Simulation summary

* Ti8Ga4N in #123: r2SCAN, harmonic r2SCAN frequency of the lowest optical mode at Γ (negative values denote imaginary frequencies) 105 cm-1, highest Γ-point phonon frequency without LO-TO splitting (r2SCAN) 679 cm-1, lowest phonon frequency at cell-doubling wave vectors from r2SCAN (negative values denote imaginary modes) -58 cm-1, max. imag. phonon freq. (r2SCAN, listed as negative, 0 if none) -58 cm-1, highest lattice vibrational frequency from the r2SCAN meta-GGA 679 cm-1
* high tridymite (SiO2): r2SCAN, harmonic r2SCAN frequency of the lowest optical mode at Γ (negative values denote imaginary frequencies) -87 cm-1, highest Γ-point phonon frequency without LO-TO splitting (r2SCAN) 1265 cm-1, lowest phonon frequency at cell-doubling wave vectors from r2SCAN (negative values denote imaginary modes) -87 cm-1, max. imag. phonon freq. (r2SCAN, listed as negative, 0 if none) -87 cm-1, highest lattice vibrational frequency from the r2SCAN meta-GGA 1292 cm-1 [lab value: SiO2 (P42/mnm): highest zone-centre phonon 966.2 cm⁻¹ (Raman)]